## Cd7HgSe6Te2 (Amm2)
PBE+D3 results
volume: 30.5 Å³/atom

## SnTe8Ti2Zr (C2/m, No. 12), ε_[010] = -0.75%, uniaxial
PBE+D3(BJ) results
density of states within about 0.4 eV of the Fermi level: 0.519 states/eV per atom
energy relative to the unstrained cell: 0.223 meV/atom
uniaxial stress, positive in tension: -0.314 GPa

## ordered GaTe0.25Se0.25S0.5 (P3m1, No. 156), ε_[1-100] = +1%, uniaxial
PBE+D3(BJ) results
lowest optical phonon at the zone centre (negative if imaginary): 23.25 cm⁻¹

## zinc germanium dinitride (P3m1, No. 156), ε_[11-20] = +2.4%, uniaxial
LDA results
remark: without LO-TO splitting
highest zone-center phonon frequency: 775 cm-1
measured: unstrained ZnGeN2 (Pna21): highest zone-centre phonon 785.9 cm⁻¹ (single crystal, polarized micro-Raman)

## Cu2Zn (I4/mmm, No. 139), biaxial ε_∥ = -1%, (001) plane
PBE results
remark: without LO-TO splitting
highest zone-center phonon frequency: 188 cm-1

## CrLi8O6 (R-3, No. 148)
PBE+U results
largest spin moment on one atom: 2.033 μB

## AgCu2Sn (P-6m2, No. 187), biaxial ε_∥ = -0.8%, (0001) plane
r2SCAN results
computed band gap: 0.00 eV

## N5Ti4V (R-3m, No. 166), +2.25% (11-20) biaxial strain, out-of-plane dimension fixed
GFN1-xTB (tight binding) results
energy relative to the unstrained cell: 13.62 meV/atom
mean in-plane stress, positive in tension: 10.02 GPa